PBE+D4 predicts that Fe2P-type BaCl₂ has an enthalpy of formation of -2.78 eV per atom. Experimentally, BaCl2 (Pnma) has a formation enthalpy of -858.5 kJ/mol (298 K, experimental value from the JANAF tables).